Simulation summary

PBEsol gives Pb4Ge3Sn in R3m an elastic modulus C33 of 65.56 GPa, an elastic modulus C44 of 14.06 GPa, a ν_VRH of 0.327, a longitudinal sound velocity vl (polycrystalline) of 2.883 km/s, an aggregate shear-wave velocity VS of 1.462 km/s and a θD from the mean sound velocity of 152.0 K. PBEsol gives VPd in Pmma (uniaxially strained by +1.5% along [100]) a cell parameter a of 4.387 angstrom, a lattice parameter b of 2.644 angstrom, a c of 4.734 angstrom, a density ρ of 9.517 g/cm^3, a mean nearest-neighbour distance of 2.644 angstrom and a shortest bond length from Pd to its first coordination sphere of 2.644 angstrom. HSE06 predicts that Ca3Mg3Zn2 in P-62m has a computed electronic band gap of 0.00 eV. LDA predicts that TiGaSb in P4/nmm has an atomic volume of 18.2 Å3/atom. PET-MAD-S 1.6 (machine-learned potential) predicts that In2GaTe3 in P-3m1 has a bulk modulus B0 of 39 GPa. r²SCAN+D3(BJ) predicts that SnVS3Se in P3m1 has a formation energy of -0.54 eV atom⁻¹. r2SCAN predicts that AlBN2 in Pmn2_1 has a lowest zone-center optical phonon frequency (negative if imaginary) of 295.1 cm-1, an isotropic average of the lattice thermal conductivity tensor at 300 K of 58.71 W/(m·K) and an orientation-averaged phonon thermal conductivity at 300 K for isotopically pure material of 59.93 W/(m·K). PBEsol predicts that MgZr2Rh in P4mm (uniaxially strained by +1% along [110]) has a lowest zone-center optical phonon frequency (negative if imaginary) of 125.8 cm-1. sX-LDA predicts that BeO in P42/mnm has a computed electronic band gap of 8.88 eV. When BeO (wurtzite, P63mc) is measured, the band gap is 10.6 eV. r2SCAN gives SrCaSn in F-43m a density ρ of 3.465 g/cm^3, a mean nearest-neighbour distance of 3.372 angstrom, a cell parameter a of 7.788 angstrom and a mean distance d_avg of the 8 nearest atoms from the Sn site of 3.372 angstrom. r2SCAN predicts that Ca3AgMg2 in P4/mmm has a density of states N(E) averaged over approximately EF ± 0.2 eV of 0.790 states/eV per atom, a direction-averaged ωp of 5.399 eV, a ħω_p,ab of 5.441 eV, a Drude plasma frequency for light polarized along c of 5.316 eV, a ⟨ρλ⟩ (orientational average) of 11.88 10⁻¹⁶ Ω m² and a bulk resistivity × MFP, basal plane of 11.65 10⁻¹⁶ Ω m². PET-OMat-S (machine-learned potential) gives Ag4CaAs2 in R-3m a formation energy of -0.30 eV atom⁻¹. EV93 gives BaYBS4 in C2/m a computed lowest direct band-gap energy E_dir of 1.921 eV. HSEsol gives LiGaSeS in I212121 (+1.5% biaxial strain in the (001) plane, other dimensions held) a lowest zone-center optical phonon frequency (negative if imaginary) of 90.12 cm-1. PBEsol predicts that PdCu4 in I4/m (uniaxially strained by +0.75% along [001]) has a density of states N(E) averaged over approximately EF ± 0.2 eV of 0.325 states/eV per atom, a strain energy of 0.181 meV/atom and a uniaxial tensile stress (negative in compression) of 0.612 GPa. MACE-MPA-0 (machine-learned potential) predicts that HfTi3P2 in I4mm (remark: without LO-TO splitting) has a top zone-centre optical mode of 338 cm-1. r2SCAN gives ordered In0.2Al0.8As0.4Sb0.6 in Cm (+2% strain along [010], no Poisson relaxation) a strain energy of 3.679 meV/atom and a uniaxial tensile stress (negative in compression) of 2.099 GPa. rVV10 predicts that HfPtSe3Te in P3m1 (under biaxial strain of +1.5% in the (0001) plane, other dimensions fixed) has a lowest zone-center optical phonon frequency (negative if imaginary) of 21.06 cm-1. r2SCAN gives ordered Hg0.25Zn0.75S0.25Te0.75 in P3m1 (+2.4% (10-10) biaxial strain) a lowest zone-center optical phonon frequency (negative if imaginary) of 23.82 cm-1. PET-OMAD-S (machine-learned potential) predicts that CsVOBrCl3 in P1 has an atomic volume of 27.8 Å3/atom. HSE06 gives CdHgS2 in C2 (-1.2% biaxial strain in the (010) plane) a computed electronic band gap of 1.66 eV. PET-MAD-S 1.6 (machine-learned potential) predicts that HfVSn in I4/mmm has an elastic modulus C44 of 62.82 GPa and a ν_VRH of 0.339. LDA gives TiCu2Al in P2/m a density of states N(E) averaged over approximately EF ± 0.2 eV of 0.901 states/eV per atom and a Fermi-surface average of vF of 2.986 10⁵ m/s. r2SCAN gives Pb3GeO6 in R-3 a lowest zone-center optical phonon frequency (negative if imaginary) of 74.97 cm-1, a one-third of the trace of the high-frequency dielectric tensor of 7.451 and a n_avg (long-wavelength limit, mean over directions) of 2.730. LDA predicts that TaTi3 in I4/mmm (on the lattice of TaAl3) has a density of states N(E) averaged over approximately EF ± 0.2 eV of 1.456 states/eV per atom and a Fermi-surface average of vF of 2.879 10⁵ m/s. r²SCAN+rVV10 gives ordered ZnS0.4Se0.2Te0.4 in Cm (+2% (001) biaxial strain) a strain energy of 5.600 meV/atom and an average in-plane stress (tensile positive) of 1.897 GPa. PET-OMat-S (machine-learned potential) predicts that MnCo4Pd in P2/m has a bulk modulus B0 of 269 GPa. r2SCAN predicts that Mg2SiTe2Se2 in Fmm2 has a formation energy of -0.82 eV atom⁻¹. r2SCAN gives Co2NiGe2 in R3m (uniaxially strained by -0.8% along [11-20]) a density of states N(E) averaged over approximately EF ± 0.2 eV of 0.488 states/eV per atom, a strain energy of 0.361 meV/atom and a uniaxial tensile stress (negative in compression) of -1.232 GPa. PBEsol gives MgCuP in F-43m a computed lowest direct band-gap energy E_dir of 0.807 eV. r2SCAN gives SrAg5Ga in I-4m2 a density ρ of 8.285 g/cm^3, a mean nearest-neighbour distance of 2.807 angstrom, a cell parameter a of 7.196 angstrom, a c of 5.393 angstrom and a mean distance d_avg of the 10 nearest atoms from the Ga site of 2.888 angstrom. PET-MAD-S 1.6 (machine-learned potential) gives Sc4SbTe4 in C2/m an atomic volume of 28.1 Å3/atom.